Computed values

With r²SCAN+rVV10, we obtain for Co1 Pd2 Te6 (space group C2/m) a formation enthalpy of -0.29 eV atom⁻¹.

Calculations on CmOAt (space group P4/nmm) with r²SCAN+rVV10 yield a formation enthalpy of -2.74 eV atom⁻¹.

Calculations on a random solid solution of Ru0.5Ni0.5Al (space group Pm-3m) with r2SCAN yield a formation enthalpy of -0.74 eV atom⁻¹.

Calculations on a random alloy of Ti0.633Zr0.367S3 (space group P21/m) with r²SCAN+rVV10 yield a formation enthalpy of -1.25 eV atom⁻¹.

With r2SCAN, we obtain for a random solid solution of Y0.75Ca0.25Mo6S8 (space group R-3) a formation enthalpy of -1.06 eV atom⁻¹.

Calculations on FeB-type EuCu with r2SCAN yield a formation enthalpy of -0.12 eV atom⁻¹.

Calculations on As1 Sc5 Se4 (space group Immm) with r2SCAN yield a formation enthalpy of -1.79 eV atom⁻¹.

Calculations on C5 Y4 (space group Pbam) with r2SCAN yield a formation enthalpy of -0.47 eV atom⁻¹.

Calculations on a random solid solution of Co0.048Hf0.952S2 (space group P-3m1) with r²SCAN+rVV10 yield a formation enthalpy of -1.71 eV atom⁻¹.

With r2SCAN, we obtain for a random solid solution of Ta0.767Zr0.233C (space group Fm-3m) a formation enthalpy of -0.78 eV atom⁻¹.

With r2SCAN, we obtain for Ir1 Pt1 Sn2 Sr1 (space group P4/nmm) a formation enthalpy of -0.67 eV atom⁻¹.

With r2SCAN, we obtain for H1 In1 O4 Se1 (space group P-1) a formation enthalpy of -1.26 eV atom⁻¹.

When PdS2 (Pbca) is measured, the formation enthalpy is -78 kJ/mol (give or take 0.044, at 298 K). Calculations on orthorhombic palladium disulfide with r²SCAN+rVV10 yield a formation enthalpy of -0.34 eV atom⁻¹.

Experimentally, Ca3N2 (Ia-3) has a formation enthalpy of -103.2 kcal/mol. With r2SCAN, we obtain for anti-bixbyite calcium nitride a formation enthalpy of -0.95 eV atom⁻¹.

With r2SCAN, we obtain for a random solid solution of CuIn0.875Al0.125S2 (space group I-42d) a formation enthalpy of -0.68 eV atom⁻¹.

In experiments on Pt5 Se4 (P21/c), the formation enthalpy is -265.4 kJ/mol (298 K). Calculations on Pt5 Se4 (space group P2_1/c) with r2SCAN yield a formation enthalpy of -0.38 eV atom⁻¹.